HSE predicts that HfZr2N4 in Pnma has a computed least direct gap of 2.02 eV, a density of 8.12 g/cm³ and an energy above competing phases of -7 meV/atom.
r2SCAN+rVV10 predicts that interstitial Zn in Hg2CdTe2S in Cmc21 (remark: with one Hg atom pushed out of its site, with the framework broken) has a binding energy of one added Zn atom of -0.37 eV.
r²SCAN gives alpha-AlF3 in R-3c (no spin) a volume of 10.7 Å³/atom. Experimentally, AlF3 (R-3c) has a volume of 10.90 Å³/atom (diffraction).
RPBE predicts that the (010) face of BaYCuS3 in Cmcm has an adsorption energy of whole CO2 in RPBE of -0.19 eV.
r²SCAN gives Pd7Cd4Ga6 in Im-3m a density of 9.50 g/cm³, an energy above competing phases of 92 meV/atom, a cohesive energy of 3.38 eV/atom and a states at Fermi level of 0.39 per eV per atom.
r2SCAN+rVV10 gives geversite (platinum diantimonide) a density of 10.72 g/cm³, an energy above competing phases of -199 meV/atom and a cohesive energy of 4.43 eV/atom. In the lab, it shows a density of 10.91 g/cm³ (geversite, from X-ray cell).
r²SCAN predicts that Hg2Cd3SeS4 in I-4m2 has a volume of 26.3 Å³/atom.
r²SCAN predicts that Lu2Mn12P7 in P-6 has a density of 7.05 g/cm³, an energy above competing phases of 3 meV/atom, a cohesive energy of 4.14 eV/atom and a states at Fermi level of 0.55 per eV per atom.
r²SCAN gives SrCa2O3 in P-3m1 a density of 4.02 g/cm³, an energy above competing phases of 25 meV/atom and a cohesive energy of 5.52 eV/atom.
r²SCAN predicts that the (110) face of Sc2Ir5ZnB2 in P4/mbm (alternative termination) has a surface energy of 2.28 J/m2.
r²SCAN predicts that Mg3Pd3Zn2 in R3m has a bulk modulus of 98 GPa.
r2SCAN+rVV10 gives Rb3TlAu6Se5 in P-62c a magnetic moment of 0.00 μB/atom.
optB86b-vdW gives La4Sn2Br3 in P-3m1 a volume of 33.8 Å³/atom.
r²SCAN predicts that ZrGeSb in P4/nmm has a volume of 21.2 Å³/atom.
r²SCAN gives ZrPdCu in I4mm a shear modulus of 54 GPa and a Young's modulus of 145 GPa.
r²SCAN gives TaBe8Sn3Si4As16 in I-4 (remark: the magnetic order is undecided) a magnetic moment of 0.03 μB/atom.